Calculated properties

We ran B3LYP on ordered MoS0.5SeTe0.5 [P3m1] and found that its calculated smallest valence-to-conduction band gap at the same k-point is 1.622 eV.
We ran HSE06 on NaLi3H8N4 [C2] (at 1.5 GPa) and found that its calculated smallest valence-to-conduction band gap at the same k-point is 4.585 eV.
We ran GW (G₀W₀@PBE) on GaPO4 [I-4] and found that its calculated smallest valence-to-conduction band gap at the same k-point is 7.940 eV. When GaPO4 (P3121) is measured, the band gap is 7.1 eV.
When ordered GeS0.125Se0.875 [Cm] (+0.8% biaxial strain in the (001) plane) is calculated with LDA, the calculated smallest valence-to-conduction band gap at the same k-point is 0.902 eV.
When ordered Ga0.25Al0.75N [P3m1] (+1.6% uniaxial strain along [0001], other dimensions held) is calculated with HSE06@PBE, the calculated smallest valence-to-conduction band gap at the same k-point is 4.499 eV. Measurements on Ga0.25Al0.75N (alloy, P63mc) find a band gap of 5.2 eV (film, doped, 295 K, photoluminescence).
We ran rSCAN on AgCuO [Cmme] (+2.4% uniaxial strain along [001]) and found that its calculated smallest valence-to-conduction band gap at the same k-point is 0.482 eV.
When ordered Sn0.25Ge0.25Si0.5O2 [Imm2] (+1% biaxial strain in the (010) plane) is calculated with HSE06, the calculated smallest valence-to-conduction band gap at the same k-point is 4.271 eV.
We ran HSE06@PBE on ordered Ge0.25Si0.75O2 [Fmm2] and found that its calculated smallest valence-to-conduction band gap at the same k-point is 6.741 eV.
When TiSi2C3 [I-4m2] (-1% biaxial strain in the (001) plane) is calculated with LDA, the calculated smallest valence-to-conduction band gap at the same k-point is 0.776 eV.
We ran HSE03 on CuAu-ordered Ga0.5Al0.5As [P-4m2] and found that its calculated smallest valence-to-conduction band gap at the same k-point is 1.898 eV.
We ran WC on paratellurite (TeO2) and found that its calculated smallest valence-to-conduction band gap at the same k-point is 2.994 eV. In the lab, it shows a smallest direct gap of 3.79 eV (alpha-TeO2 (paratellurite), powder, diffuse reflectance spectroscopy).
When LiHTaNbO6 [R3] is calculated with HSE06@PBE, the calculated smallest valence-to-conduction band gap at the same k-point is 5.168 eV.